Computed values

formula & symmetry & system & method & remark & result & expt. \\
\hline
Ba₂ZnSeO₆ & Fm-3m, #225 & -1.2% uniaxial strain along [001] & PBEsol & - & mean atomic volume 13 Å³/atom & - \\
Zr₄SnC₂Se & P-6m2, #187 & -2.25% biaxial strain in the (0001) plane & r2SCAN & - & mean atomic volume 17 Å³/atom & - \\
CuAu₂In₂ & P-3m1, #164 & - & vdW-DF2 & doubtful: it includes the strain energy of another functional's geometry & formation energy from the elements 0.1 eV per atom & - \\
Sr₆N₂BiSb & Fm-3m, #225 & - & PET-OMAD-S+D3(BJ) (machine-learned potential) & - & formation energy from the elements -1.1 eV per atom & - \\
SrCaNI & P-6m2 & - & PET-OMat-S (machine-learned potential) & - & K_0 45 GPa & - \\
IrCo₃ & Imm2, #44 & +1.6% biaxial strain in the (001) plane & PBEsol+DMFT & - & max. long-lived d moment (PM state) 0.694 μB; largest instantaneous d-shell magnetic moment 1.619 μB; quasi-particle mass in units of the bare band mass 2.024 & - \\
Zr₂MnFeIr₂Al₂ & P-4m2, #115 & - & r2SCAN+rVV10 & - & electronic DOS in a window of about ±0.2 eV centered on the Fermi energy 0.411 states/eV per atom; near-E_F spin polarization 40.43 %; highest spin moment of any atom 3.967 μB & - \\
CuIn₄AlTe₈ & P-42m, #111 & on the lattice of CuGa4AlTe8 & HSE06 & - & calculated minimum direct band gap 0.491 eV & - \\
Bi₂Te₃ (bismuth telluride) & R-3m, #166 & at 2 GPa & PBEsol & - & mean atomic volume 31 Å³/atom & Bi2Te3 (R-3m) at ambient pressure: volume 33.95 Å³/atom (diffraction) \\
Y₃Mg₄Al₂ & C2/m, #12 & - & PET-OMat-S (machine-learned potential) & - & K_0 48 GPa & - \\
Sn₃Te₂Se & R32, #155 & - & PET-OMat-S (machine-learned potential) & - & elastic stiffness coefficient c11 22.54 GPa; elastic stiffness coefficient c12 42.55 GPa; elastic stiffness coefficient c13 27.78 GPa; elastic stiffness coefficient c33 98.73 GPa; elastic stiffness coefficient c44 12.87 GPa & - \\
NiCu₆ & C2/m, #12 & -0.75% uniaxial strain along [010] & PBEsol & - & mean atomic volume 11 Å³/atom & - \\